Computed values

With HSE06, we obtain for the (110) cubic V$_{3}$W surface (#225) (film 6.4 angstroms in thickness) a calculated band gap of 0.0 eV.
With r2SCAN+D3(BJ), we obtain for a sheet of PbMn2Br6 (C2/m) (2 layers) a calculated band gap of 2.9 eV.
Calculations on the (100) tetragonal SrZnIn$_{2}$Sn surface (#107) (film 9.5 angstroms in thickness) with HSE06 yield a calculated band gap of 0.0 eV.
With BEEF-vdW, we obtain for the (100) orthorhombic ScZr$_{2}$Co surface (#62) (film 15.4 angstroms in thickness) a calculated band gap of 0.0 eV.
Calculations on orthorhombic ordered Si$_{1.5}$Ge$_{0.5}$C (#36) with LDA yield a calculated band gap of 1.1 eV.
With r2SCAN+D3(BJ)-ATM, we obtain for Cd4HgTe5 (I-4m2) a calculated band gap of 0.8 eV. When Cd4HgTe5 (alloy, F-43m) is measured, the band gap is 1.05 eV (300 K, optical transmission).
Calculations on La4PtPd3 (Pmm2) with HISS yield a calculated band gap of 0.0 eV.
With vdW-DF, we obtain for monoclinic Nb$_{2}$RuIr$_{3}$ (#10) a calculated band gap of 0.0 eV.
Calculations on the (11$\bar{2}$0) trigonal TiTa$_{2}$Mo$_{6}$ surface (#162) (film 7.7 angstroms in thickness) with GGA-PBEsol yield a calculated band gap of 0.0 eV.
Calculations on the (110) surface of MgY2Te4 (C2/m) (12.2 Å film) with r²SCAN yield a calculated band gap of 1.7 eV.
With HSE06, we obtain for the (001) surface of ScNbGe (P4/nmm) (22.1 Å film) a calculated band gap of 0.0 eV.
Calculations on the (010) surface of Sc3Cu (Pnma) (8.7 Å film) with HISS yield a calculated band gap of 0.0 eV.
With HSE06, we obtain for tetragonal CaRhBi$_{2}$ (#129) a calculated band gap of 0.0 eV.
Calculations on triclinic Ti$_{4}$Nb$_{2}$Mo (#2) with HSE06 yield a calculated band gap of 0.0 eV.
Calculations on the (001) wolframite-type magnesium wolframate surface (#13) (film 9.9 angstroms in thickness) with LAK yield a calculated band gap of 3.6 eV. Experiment gives bulk MgWO4 (wolframite, P2/c) a band gap of 4.06 eV (direct, optical absorption).
Calculations on the (001) surface of MnPt3Cu (Cmcm) (5.8 Å film) with HSE12s (remark: not the ground state) yield a calculated band gap of 0.0 eV.